Simulation summary

Compound; Symmetry; Case; Method; Remark; Result; experiment
cobalt molybdenum arsenide (CoMoAs2); P63/mmc; -; DFT-r2SCAN; -; ΔE_f -0.27 eV atom⁻¹; -
Sc2MnCdC; P4/mmm; -; DFT (LDA); "not the ground state; doubtful"; lowest Γ-point phonon frequency excluding acoustic modes (imaginary reported as negative) 93.61 cm⁻¹; -
AuAgSn4; Imma; -; DFT-r2SCAN; -; volume per atom 25.4 A^3/atom; -
barium scandium carbide (Ba2ScC4); I4/mmm; -; DFT-PBEsol; -; theoretical VBM–CBM gap 0.00 eV; -
niobium titanium tungsten carbide (Nb2TiWC4); P3m1; -; r2SCAN+SOC; -; density of electronic states g(E) within roughly 0.2 eV on either side of the Fermi level 0.514 states/eV per atom; -
Cs-Au-Bi compound Cs2AuBi; Cmcm; (100) biaxial strain, ε = +3%; M11; -; theoretical VBM–CBM gap 4.79 eV; -
ordered KAl0.5Ga0.5Se2; C2; ordering with C2 symmetry, 33% of pairs unlike; HSE12s; doubtful: it includes the strain energy of another functional's geometry; E − E(C2 order, 100% unlike pairs) -0.860 meV atom⁻¹; -
MnRh2In; P4/mmm; -; DFT-r2SCAN; without LO-TO splitting; highest phonon wavenumber at q = 0 (without LO–TO splitting) 246 cm⁻¹; -
Sr2ZrO2Se2; I4/mmm; -; DFT (LDA); -; "G_H 54.20 GPa; polycrystalline Young's modulus (Hill) 134.7 GPa; elastic stiffness coefficient c11 216.4 GPa; elastic stiffness coefficient c12 84.18 GPa; elastic stiffness coefficient c13 28.47 GPa"; -
niobium tin platinum sulfide (NbSn2PtS8); P2/m; -; vdW-DF2; doubtful: it includes the strain energy of another functional's geometry; ΔE_f -0.61 eV atom⁻¹; -
titanium indium germanide (Ti5In4Ge); P4/mmm; -; MACE-MPA-0 (machine-learned potential); -; ΔE_f -0.23 eV atom⁻¹; -
CuCNS; P63mc; -4.5% axial strain in the [11-20] direction; CHGNet 0.3.0+D3(BJ) (machine-learned potential); -; volume per atom 15.7 A^3/atom; unstrained CuCNS (Pbca): volume = 16.53 Å³/atom (diffraction)
Mg-Pd-Cu compound Mg4Pd3Cu; R-3m; -; DFT (LDA); -; theoretical VBM–CBM gap 0.00 eV; -
ordered PtGe0.5Sn0.5; Fdd2; -; DFT-r2SCAN; -; "density of electronic states g(E) within roughly 0.4 eV on either side of the Fermi level 0.379 states/eV per atom; ΔE relative to the Pmmn configuration 11.32 meV atom⁻¹"; -
beta-O; R-3m; +1% biaxial strain in the (0001) plane; r2SCAN+D3(BJ); -; "maximum spin magnetic moment on a single atom 0.661 Bohr magnetons; E_strain 0.095 meV atom⁻¹; mean in-plane stress (negative in compression) 0.079 GPa"; -
calcium indium cadmium chloride (CaIn2CdCl6); R3; -; PET-OMAD-S (machine-learned potential); without LO-TO splitting; highest phonon wavenumber at q = 0 (without LO–TO splitting) 266 cm⁻¹; -